{"compound": "LaOs4Sb12", "space_group": "Im-3", "method": "rVV10", "magnetic moment per atom [Bohr magnetons per atom]": 0.00}
{"compound": "D019 Mn3Ge", "experiment": "Mn3Ge (D0_22, I4/mmm): saturation moment per atom 0.23 μB (298 K, composition Mn3.4Ge)", "method": "HSEsol", "magnetic moment per atom [Bohr magnetons per atom]": 1.02}
{"compound": "La5Si3", "space_group": "I4/mcm", "method": "vdW-DF-cx", "magnetic moment per atom [Bohr magnetons per atom]": 0.00}
{"compound": "spherocobaltite (CoCO3)", "method": "optB88-vdW", "remark": "in its own antiferromagnetic order", "magnetic moment per atom [Bohr magnetons per atom]": 0.00}
{"compound": "C15 ZrZn2", "experiment": "saturation moment per atom 0.05667 μB (quoted from earlier work)", "method": "SCAN", "magnetic moment per atom [Bohr magnetons per atom]": 0.36}
{"compound": "BaMnF4", "space_group": "Cmc21", "method": "vdW-DF2", "remark": "in its own antiferromagnetic order", "magnetic moment per atom [Bohr magnetons per atom]": 0.00}
{"compound": "CeRh3", "space_group": "Pm-3m", "method": "SCAN", "magnetic moment per atom [Bohr magnetons per atom]": 0.00}
{"compound": "CsGdZnTe3", "space_group": "Cmcm", "method": "B3LYP", "remark": "in its own antiferromagnetic order", "magnetic moment per atom [Bohr magnetons per atom]": 0.00}
{"compound": "CeIr2", "space_group": "Fd-3m", "method": "B3LYP", "magnetic moment per atom [Bohr magnetons per atom]": 0.31}
{"compound": "EuIr2Si2", "space_group": "I4/mmm", "method": "r²SCAN0", "magnetic moment per atom [Bohr magnetons per atom]": 1.39}
{"compound": "EuB6", "space_group": "Pm-3m", "experiment": "saturation moment per atom 1 μB (cubic hexaboride)", "method": "r²SCAN+D3", "magnetic moment per atom [Bohr magnetons per atom]": 0.98}
{"compound": "hexagonal MnAs", "experiment": "saturation moment per atom 1.7 μB (NiAs type)", "method": "RPBE", "magnetic moment per atom [Bohr magnetons per atom]": 1.59}